Computed values

formula, symmetry, functional, remark, result, observed
Cs4ThO4, C2/m, HSE06, -, computed minimum vertical gap between the valence and conduction bands 3.42 eV; computed E_gap with SO coupling 3.00 eV, -
ScAlO₃, #161, HSE06, -, computed minimum vertical gap between the valence and conduction bands 6.84 eV; mass per unit volume 4.08 g cm⁻³; E_compound − E_competing phases 57 meV per atom, "ScAlO3 (perovskite, Pnma): density 4.28 g/cm³"
BaBeSiO4, Cm, PBE0, -, computed minimum vertical gap between the valence and conduction bands 7.14 eV; mass per unit volume 4.15 g cm⁻³; E_compound − E_competing phases -8 meV per atom, -
K₂AgBS₃, #2, r²SCAN+rVV10, -, computed minimum vertical gap between the valence and conduction bands 2.64 eV, -
KNaCdTe₂, #66, HSE06, -, computed minimum vertical gap between the valence and conduction bands 2.20 eV, -
BeO, #36, HSE06, -, computed minimum vertical gap between the valence and conduction bands 9.01 eV; mass per unit volume 2.88 g cm⁻³; E_compound − E_competing phases 39 meV per atom, "BeO (P63mc): density 3 g/cm³ (fiber); BeO (wurtzite, P63mc): band gap 10.6 eV"
MgCdSe2, I-42d, r²SCANh, -, computed minimum vertical gap between the valence and conduction bands 2.67 eV; mass per unit volume 4.47 g cm⁻³; E_compound − E_competing phases 4 meV per atom, -
Cs2PtAu2(CN)4, C2/m, r²SCANh, -, computed minimum vertical gap between the valence and conduction bands 3.23 eV; computed E_gap with SO coupling 3.04 eV; mass per unit volume 5.11 g cm⁻³; E_compound − E_competing phases 184 meV per atom, -
YAcSeS2, Pnma, HSE06, -, computed minimum vertical gap between the valence and conduction bands 1.64 eV, -
CaNiO₃, #167, HSE06, -, computed minimum vertical gap between the valence and conduction bands 0.58 eV, -
TaSCl₃, #113, HSE06, -, computed minimum vertical gap between the valence and conduction bands 3.38 eV, -
CsSnF₃, #148, HSE06, -, computed minimum vertical gap between the valence and conduction bands 5.11 eV, -
VBO₄, #141, HSE06, -, computed minimum vertical gap between the valence and conduction bands 2.43 eV, -
Sr2Sm2Zr3F22, C2/m, PBE0, 4f levels left out, computed minimum vertical gap between the valence and conduction bands 9.07 eV, -
ScInS₂, #166, HSE06, -, computed minimum vertical gap between the valence and conduction bands 2.12 eV, -
RbLi₃TiS₄, #160, r²SCANh, -, computed minimum vertical gap between the valence and conduction bands 4.06 eV; mass per unit volume 2.05 g cm⁻³; E_compound − E_competing phases 21 meV per atom, -
SrCaMg2Si2, P4/nmm, HSE06, -, computed minimum vertical gap between the valence and conduction bands 0.19 eV, -
Bi₃O₄Br, #13, HSE06, -, computed minimum vertical gap between the valence and conduction bands 3.49 eV, -
CsLaHf2O6, Cmmm, HSE06, -, computed minimum vertical gap between the valence and conduction bands 5.16 eV, -
Mg₄Hg₂CdF₁₂, #162, HSE06, -, computed minimum vertical gap between the valence and conduction bands 4.69 eV, -
K₂TlCl₃, #65, HSE06, -, computed minimum vertical gap between the valence and conduction bands 4.98 eV, -
Li4NBr, R-3m, r²SCAN+rVV10, -, computed minimum vertical gap between the valence and conduction bands 2.39 eV, -
MgHfF₆, #225, PBE0, -, computed minimum vertical gap between the valence and conduction bands 10.48 eV; mass per unit volume 4.14 g cm⁻³, -
tetragonal Mg₂CoH₅, -, HSE06, -, computed minimum vertical gap between the valence and conduction bands 2.61 eV, -